Simulation summary

[MS-PBEl] Mg3BN3 (P4/mmm, no. 123), under 12 GPa pressure: mean atomic volume = 10.0 Å3/atom [experiment: Mg3BN3 (P63/mmc) at ambient pressure: volume 12.46 Å³/atom (diffraction)]
[PBEsol] Ba4Sc4As3P (I4mm, no. 107): mean atomic volume = 31.5 Å3/atom
[PBEsol] manganese palladium platinum oxide MnPd2PtO6 (Cmmm, no. 65): mean atomic volume = 11.0 Å3/atom
[r2SCAN] In4NAs3 (P3m1, no. 156), under 4.5 GPa pressure: mean atomic volume = 23.6 Å3/atom
[MACE-MPA-0 (machine-learned potential)] copper aluminum selenide CuAlSe2 (P42/m, no. 84): mean atomic volume = 27.0 Å3/atom [experiment: CuAlSe2 (I-42d): volume 21.54 Å³/atom (diffraction)]
[PET-MAD-S 1.6 (machine-learned potential)] Y3Cu2PdIn3 (P-62m) (remark: doubtful: it relaxed to a cell whose proportions differ from the given one's by over 8%): mean atomic volume = 21.4 Å3/atom
[PET-OMAD-S+D3(BJ) (machine-learned potential)] barium oxide BaO2 (C2/m, no. 12): mean atomic volume = 15.8 Å3/atom [experiment: BaO2 (I4/mmm): volume 16.52 Å³/atom (diffraction)]
[PET-OMat-S (machine-learned potential)] Sn4GePb3 (Pmm2, no. 25): mean atomic volume = 37.5 Å3/atom
[PBEsol] Zr-Ga compound ZrGa7 (Fm-3m, no. 225): mean atomic volume = 17.3 Å3/atom
[HSE06] Y2O2Te (I4/mmm, no. 139), under 2.5 GPa pressure: mean atomic volume = 18.5 Å3/atom
[r2SCAN] Mg-Mn-Pt compound MgMnPt2 (Pmmm, no. 47), +0.75% [110] uniaxial strain: mean atomic volume = 15.2 Å3/atom
[HSE06] Rh-Sn compound Rh3Sn (Pm-3m, no. 221): mean atomic volume = 14.9 Å3/atom
[LDA] Au2HgSiSe4 (I-42m, no. 121): mean atomic volume = 24.4 Å3/atom
[r2SCAN+SOC] InCuHgSiS4 (I-4, no. 82): mean atomic volume = 21.6 Å3/atom
[SevenNet-l3i5 (machine-learned potential)] W-Nb compound WNb (P21/m, no. 11): mean atomic volume = 17.1 Å3/atom
[r2SCAN] calcium tin fluoride CaSnF6 (P312, no. 149): mean atomic volume = 15.2 Å3/atom